Simulation summary

| compound | symmetry | system | functional | remark | result | measured |
|---|---|---|---|---|---|---|
| Hg2Ga3AlIn2 intermetallic | Immm | - | SevenNet-l3i5 (machine-learned potential) | - | average volume per atom 23 Å^3/atom | - |
| Sr2Cu2Cr2TeS5 | Pm | - | HSEsol | - | average volume per atom 20 Å^3/atom | - |
| Ca3Hf2S7 | I4/mmm | - | DFT (r2SCAN) | - | direction-averaged hole mass mh (harmonic mean) 0.667 m0 | - |
| Hf3FeCo2 | P-3m1 | - | BEEF-vdW | - | density of states N(E) averaged over approximately EF ± 0.4 eV 0.681 states/eV per atom; spin polarisation of the electronic states near the Fermi level 22.41 %; largest atomic spin magnetic moment 0.961 Bohr magnetons | - |
| Cd3S2Se | P6_3mc | - | DFT (r2SCAN) | - | unit-cell edge length a 4.227 angstrom; length of lattice vector c 20.66 angstrom; D_calc 4.989 g/cc; average nearest-neighbor distance ⟨dNN⟩ 2.568 angstrom | - |
| K2BaSiSe4 | I-42m | - | MACE-MPA-0 (machine-learned potential) | without LO-TO splitting | highest-frequency Γ mode without LO–TO splitting 376 cm-1 | - |
| LiLa2AuO2S2 | P-4m2 | - | hybrid DFT (HSE06) | - | average volume per atom 18 Å^3/atom | - |
| VCo2 intermetallic | Immm | - | RPA@PBEsol | doubtful: it includes the strain energy of another functional's geometry | formation energy per atom 0.0 eV/atom | - |
| rock-salt YN | Fm-3m | - | QSGW | - | calculated band gap 1.4 eV | band gap 1.5 eV |
| hcp Ni | P63/mmc | -2% biaxial strain in the (10-10) plane | DFT (PBEsol) | - | average volume per atom 10 Å^3/atom | unstrained Ni (Fm-3m): volume 10.94 Å³/atom (293 K, diffraction) |
| MnMoFe2As4 (manganese molybdenum iron arsenide) | Pm | - | PET-OMat-S (machine-learned potential) | - | bulk modulus K 130 GPa | - |
| Li2ZnTi3O8 (lithium zinc titanium oxide) | P2_13 | +0.8% (001) biaxial strain | PET-MAD-S 1.6 (machine-learned potential) | - | average volume per atom 10 Å^3/atom | - |
| Sc4RuNi2Zn intermetallic | R-3m | - | SevenNet-0 (machine-learned potential) | - | formation energy per atom -0.5 eV/atom | - |
| Sn4C2TeSe | P-6m2 | - | HISS | - | density of states N(E) averaged over approximately EF ± 0.2 eV 0.279 states/eV per atom | - |
| Hf6SiAs2 | P3 | - | MACE-MPA-0 (machine-learned potential) | - | average volume per atom 19 Å^3/atom | - |
| NiPd2In3 intermetallic | P3m1 | - | BLYP | doubtful: it includes the strain energy of another functional's geometry | formation energy per atom 0.1 eV/atom | - |
| C5H10N2O7P2 | P-1 | external pressure of 4 GPa | DFT (LDA) | - | calculated band gap 4.6 eV | - |
| CsRbTeSe | P3m1 | - | sX-LDA | doubtful | direction-averaged hole mass mh (harmonic mean) 1.483 m0 | - |
| Ba2TaSnO6 (barium tantalum tin oxide) | P4/mmm | - | MACE-MPA-0 (machine-learned potential) | - | formation energy per atom -2.7 eV/atom | - |
| LiPd2Sb (lithium palladium antimonide) | Fm-3m | in the YPd2Sb lattice | DFT (PBEsol) | - | density of states N(E) averaged over approximately EF ± 0.2 eV 0.510 states/eV per atom; Fermi-surface average of vF 6.332 10⁵ m/s | - |
| SnZn4SeTe4 | I4/mmm | - | PET-MAD-S 1.6 (machine-learned potential) | - | Hill-averaged shear modulus GH 30.89 GPa; E_VRH 78.03 GPa; second-order elastic constant C11 99.13 GPa; second-order elastic constant C12 39.34 GPa; second-order elastic constant C13 33.48 GPa; second-order elastic constant C33 85.30 GPa | - |
| Ca4Pd4AlCd intermetallic | Pmmm | - | DFT (PBEsol) | - | average volume per atom 22 Å^3/atom | - |
| MgMnW2O8 | P2 | spins parallel | DFT (r2SCAN) | doubtful: the cell isn't fully relaxed | average volume per atom 11 Å^3/atom | - |
| C20H8Se2 | P21/c | - | r²SCAN+D3(BJ) | - | average volume per atom 11 Å^3/atom | - |